Calculated properties

[r2SCAN] In2Al2PAs3 in Cmm2, (001) biaxial strain, ε = +3%: energy relative to the unstrained cell = 13.35 meV/atom, mean in-plane stress, positive in tension = 2.794 GPa
[rMS-RPBEl] In3Ga2BSb6 in P3m1, -2% biaxial strain in the (11-20) plane: volume = 29.9 Å³ per atom
[SevenNet-0+D3(BJ) (machine-learned potential)] dibromogermane in C2/c: volume = 24.0 Å³ per atom
[PBEsol] Pb2FeMoO6 in P4/mmm: formation energy = -1.45 eV per atom
[r2SCAN] K2Ga2IBr5 in P1: bulk modulus = 12 GPa
[PBEsol] TaTiAl6 in Cmme, under 8 GPa pressure: volume = 14.7 Å³ per atom
[HSE06] A-cerous oxide, (11-20) biaxial strain, ε = -3%: net magnetic moment = 0.40 μB per atom
[PBEsol] BaNi2Zn3 in Cmcm: volume = 17.3 Å³ per atom
[PET-OMat-S (machine-learned potential)] V3W6Mo2 in C2/m: shear modulus (Hill average) = 100.7 GPa, Young's modulus (Hill average) = 267.3 GPa, Poisson's ratio (Hill average) = 0.328, longitudinal speed of sound in a polycrystal = 5.253 km/s, transverse speed of sound in a polycrystal = 2.660 km/s, elastic Debye temperature = 357.1 K
[r2SCAN] Zr2TiWN4 in C2/m: formation energy = -1.48 eV per atom
[r2SCAN] V10Ru in C2/m, (001) biaxial strain, ε = -2%: volume = 13.0 Å³ per atom
[AK13] tetragonal strontium titanium oxide, (110) biaxial strain, ε = -0.75%: calculated band gap = 2.36 eV [lab value: SrTiO3 (perovskite, I4/mcm): band gap = 3.25 eV (single crystal, 8 K, time-gated photoluminescence)]
[r2SCAN] Ru6Rh4CuNi in P3m1: calculated band gap = 0.00 eV
[r2SCAN+D3(BJ)] NbPt4Se8Te2 in P3m1, +2.4% biaxial strain in the (0001) plane, other dimensions held: mean distance to the nearest neighbour = 2.583 Å, shortest distance from Nb to its first shell of neighbours = 2.653 Å, longest distance from Nb to its first shell of neighbours = 2.845 Å
[r2SCAN+D3(BJ)] V2Se3SH2 in Cm: volume = 14.5 Å³ per atom
[PBEsol] BaNiGe2 in Cmcm: formation energy = -0.50 eV per atom
[SCAN+rVV10] LaTiZr6 in P-6m2 (remark: doubtful: it includes the strain energy of another functional's geometry): formation energy = 0.15 eV per atom
[r2SCAN] PbSn2ZnTe4 in P4mm, under 2 GPa pressure: density of states within about 0.2 eV of the Fermi level = 0.164 states/eV per atom
[OFR2] SrHg2Sn2 in P21/m: calculated band gap = 0.00 eV
[r2SCAN] NbMoCu3Al3 in Pmm2, [001] axis strained uniaxially by -2.4%: density of states within about 0.2 eV of the Fermi level = 0.550 states/eV per atom, energy relative to the unstrained cell = 2.805 meV/atom, uniaxial stress, positive in tension = -2.333 GPa
[PBEsol] MoAlGe in I4mm: volume = 14.9 Å³ per atom
[r2SCAN] NaAlSe2 in I-42d, +1.6% uniaxial strain along [110]: mean electron effective mass = 0.24 electron masses
[optB86b-vdW] Ru5Co7 in P3m1: density of states within about 0.4 eV of the Fermi level = 1.167 states/eV per atom, spin polarisation near the Fermi level = -19.32 %, largest spin moment on one atom = 1.651 μB
[PET-MAD-S 1.6 (machine-learned potential)] InNbCN in P-6m2: shear modulus (Hill average) = 109.5 GPa, Young's modulus (Hill average) = 283.6 GPa, elastic constant C11 = 412.2 GPa, elastic constant C12 = 164.6 GPa, elastic constant C13 = 114.5 GPa, elastic constant C33 = 456.4 GPa